Computed values

compound  space group  case  lab value  method  result
LuGeSe3  P-31m  -  -  r2SCAN+rVV10  density ρ 6.10 g/cm³; formation energy with respect to competing phases 18 meV/atom; cohesive energy 4.52 eV/atom
Pb7Bi4Te11Se2  C2/m  -  -  phonons at Γ and the response to a field (r2SCAN+rVV10)  total (electronic + ionic) dielectric constant passed to AMSET 105.2; effective polar phonon energy 13 meV
BeGa2O4  I-42d  -  -  r2SCAN  bulk elastic modulus 144 GPa
TiGeVO6  P42nm  -  -  r2SCAN+U  bulk elastic modulus 232 GPa
HgTe  F-43m  -  density 8.07 g/cm³ (coloradoite, natural mineral), cohesive energy 295 kJ/mol (heats of formation)  r2SCAN+rVV10  density ρ 7.84 g/cm³; formation energy with respect to competing phases -157 meV/atom; cohesive energy 1.78 eV/atom; density of states at the Fermi energy 0.00 per eV per atom
Pt2CuAl4  R-3m  wavelength: 800, thickness: 10  -  PBEsol  CIE 1976 colour parameter b* -2; CIELAB chroma C*ab 18; solar absorptance of a flat surface 30 %; visible light transmittance of a film 10 nm thick 53 %; width of the spectral range with hyperbolic behavior 0.00 eV; polarised reflectance contrast ΔR at 800 nm 0 points
AlB2-type titanium diboride  P6/mmm  -  bulk modulus 237 GPa  r2SCAN  bulk elastic modulus 261 GPa
Fe3Rh(210) surface  Fm-3m  -  -  r2SCAN  work function φ 4.23 eV
Ga2AlN3  P3m1  -  Ga2AlN3 (alloy, P63mc): band gap 4.09 eV (film, photoluminescence peak)  HSE06  calculated bandgap energy 3.05 eV
CsZnAlAs2  I-4m2  -  -  r2SCAN  bulk elastic modulus 34 GPa
Cu3Sn2Si3P6(110) surface  I-43m  -  -  r2SCAN  surface energy per unit area 0.78 J/m²
Ag2Zn2ThSiO4(AsO4)2  C2/c  -  -  r2SCAN  density ρ 6.18 g/cm³; formation energy with respect to competing phases 48 meV/atom; cohesive energy 4.86 eV/atom
ZnAlON  Pmc2_1  -  -  r2SCAN  r2SCAN electronic dielectric constant 4.17
LiYBi2(102) surface  P4/nmm  -  -  r2SCAN  work function φ 3.92 eV
(NO)(BF4)  P212121  -  -  r2SCAN+rVV10  V/N 11.2 Å^3/atom
Ca4MgNi  F-43m  -  -  r2SCAN  bulk elastic modulus 28 GPa